DFT results

Task: estimate the Stillinger-Weber (force field) result for CdZn4S4Se (space group No. 160) (under biaxial strain of -0.75% in the (0001) plane).
Answer: volume 21.2 Å³/atom

Task: estimate the PBE0 result for hexagonal LaCl3 (space group P63/m).
Answer: calculated smallest direct gap 6.486 eV
As measured, it has a band gap of 7.0 eV.

Q: What does PBEsol give for rock-salt SrTe (biaxially strained by +1.6% in the (001) plane, cell otherwise fixed) (remark: without LO-TO splitting)?
A: The top optical phonon is 124 cm-1.

Task: estimate the PBEsol result for baddeleyite-type TiO2 (under biaxial strain of -0.8% in the (001) plane).
Answer: hole mass (harmonic mean over directions) 0.972 m_e, energy relative to the unstrained cell 1.823 meV/atom and mean in-plane stress, positive in tension -3.481 GPa
Measurements on unstrained TiO2 (anatase, I41/amd) find a hole mass of 0.8 m_e (298 K).

Q: What does PET-MAD-S 1.6+D3(BJ) (machine-learned potential) give for Au2Al2Se3Te (space group No. 5)?
A: The volume is 24.9 Å³/atom.

Q: What does MACE-MPA-0 (machine-learned potential) give for Mg3Cd4O7 (space group No. 160) (remark: without LO-TO splitting)?
A: The top optical phonon is 568 cm-1.

Task: estimate the MACE-MPA-0 (machine-learned potential) result for SrMnSn2 (space group No. 139) (remark: not the ground state; without LO-TO splitting).
Answer: top optical phonon 171 cm-1

Task: estimate the PBEsol result for ordered Hg0.5Zn0.5O (space group No. 160).
Answer: volume 14.2 Å³/atom

Q: What does rev-vdW-DF2 give for Ge2InGaTe5 (space group No. 156)?
A: The density is 6.282 g/cm³, the mean distance to the nearest neighbour is 2.887 Å, the lattice constant a is 4.198 Å, the lattice constant c is 16.76 Å and the mean distance from the In site to its 6 nearest neighbours is 3.018 Å.

Q: What does rVV10 give for SbBN2 (space group No. 8) (in the AlBN2 lattice) (remark: doubtful: the result may have an error that comes from the set-up or the analysis)?
A: The mean distance from the Sb site to its first shell of neighbours is 2.152 Å.

Q: What does PW91 give for Ta2WS6 (space group Cm) (+2% biaxial strain in the (001) plane)?
A: The density of states within about 0.2 eV of the Fermi level is 0.549 states/eV per atom.

Task: estimate the r²SCAN result for ZnTe (space group No. 216) (under biaxial strain of +2.4% in the (001) plane).
Answer: mean electron mass 0.11 m_e
Experiment gives unstrained ZnTe (F-43m) an electron mass of 0.13 m_e.

Q: What does MACE-MPA-0 (machine-learned potential) give for Fe2GaO4 (space group No. 74) (under biaxial strain of -0.5% in the (100) plane)?
A: The energy relative to the unstrained cell is 0.404 meV/atom and the mean in-plane stress, positive in tension is -1.103 GPa.

Q: What does GFN1-xTB (tight binding) give for Si4Ge3C (space group No. 215) (under biaxial strain of -3% in the (001) plane)?
A: The volume is 18.9 Å³/atom.

Task: estimate the PBE+D3(BJ) result for WSeTe (space group No. 164).
Answer: density 9.825 g/cm³, mean distance to the nearest neighbour 2.604 Å, lattice constant a 3.388 Å, lattice constant c 13.27 Å and mean distance from the W site to its 6 nearest neighbours 2.632 Å

Task: estimate the PBEsol result for TaVS5 (space group No. 6).
Answer: density of states within about 0.2 eV of the Fermi level 0.492 states/eV per atom

Task: estimate the PBE+D3(BJ) result for VSn2S6 (space group No. 164).
Answer: energy of formation -0.61 eV/atom

Task: estimate the PBE+D3(BJ) result for ordered Sb2S0.5Te2.5 (space group No. 6) (+1.5% uniaxial deformation along [001]).
Answer: volume 30.5 Å³/atom

Q: What does PBE give for KMgLaTeO6 (space group No. 216)?
A: The volume is 12.7 Å³/atom.

Q: What does HSE06@PBE give for Cs2PbSnCl6 (space group No. 83)?
A: The calculated band gap is 1.95 eV.

Task: estimate the EAM (force field) result for TiW (space group P21/m) (+0.5% biaxial strain in the (001) plane).
Answer: energy relative to the unstrained cell 0.896 meV/atom and mean in-plane stress, positive in tension 1.653 GPa

Task: estimate the PET-OMAD-S (machine-learned potential) result for MgAg2SnSe4 (space group No. 12).
Answer: lowest optical phonon at the zone centre (negative if imaginary) 56.90 cm⁻¹

Task: estimate the PBE result for Na3ScF2Cl4 (space group No. 139).
Answer: energy of formation -2.30 eV/atom

Q: What does PBE give for InGaNAs (space group No. 160) (uniaxial [0001] strain of +2%, laterally clamped)?
A: The density of states within about 0.2 eV of the Fermi level is 0.122 states/eV per atom, the energy relative to the unstrained cell is 3.705 meV/atom and the uniaxial stress, positive in tension is 3.002 GPa.

Q: What does PBE give for WMoN2 (space group P3m1) (+3.6% uniaxial strain along [11-20], other dimensions held)?
A: The calculated band gap is 0.00 eV.

Q: What does PBEsol give for a sheet of Mo3Nb2VS12 (+1.5% biaxial strain in its plane)?
A: The work function is 6.08 eV.

Task: estimate the PBE result for K3Cl2I (space group No. 187) (pressure: 6 GPa).
Answer: mean electron mass 0.44 m_e

Task: estimate the HSE06 result for Sr2TiSnO6 (space group I4/m).
Answer: calculated band gap 4.54 eV

Q: What does r²SCAN give for Cd4SSe2Te (space group No. 156)?
A: The hole mass (harmonic mean over directions) is 0.281 m_e.

Task: estimate the PBE result for GaBP2 (space group No. 115).
Answer: volume 15.9 Å³/atom

Q: What does PBE give for WC-type NbN (space group P-6m2) (on the lattice of WN)?
A: The elastic constant C33 is 839.2 GPa, the elastic constant C44 is 255.5 GPa, the Poisson's ratio (Hill average) is 0.240, the longitudinal speed of sound in a polycrystal is 9.198 km/s, the transverse speed of sound in a polycrystal is 5.378 km/s and the elastic Debye temperature is 815.1 K.
When unstrained NbN (hexagonal epsilon-NbN, P63/mmc) is measured, the Poisson's ratio is 0.272 (ceramic, 300 K, ultrasonic interferometry), the longitudinal speed of sound is 8.77 km/s (ceramic, 300 K, ultrasonic interferometry), the transverse speed of sound is 4.91 km/s (ceramic, 300 K, ultrasonic interferometry) and the Debye temperature is 738 K (ceramic, 300 K, from elastic constants, ultrasonic interferometry).

Q: What does LDA (VWN) give for Ga3Ge2 (space group R-3m)?
A: The density of states within about 0.2 eV of the Fermi level is 0.447 states/eV per atom.